At the DFT-r2SCAN level, rhombohedral antimony (+1.5% uniaxial strain along [0001]) (remark: without LO-TO splitting) shows a top optical phonon of 160 cm-1. When unstrained Sb (R-3m) is measured, the highest zone-centre phonon is 155.8 cm⁻¹ (single crystal, 7 K, femtosecond pump-probe reflectivity). According to PBE+D3(BJ), trigonal Li4Ga4SSe7 in P3m1, trigonal has a density of states within about 0.4 eV of the Fermi level of 0.199 states/eV per atom.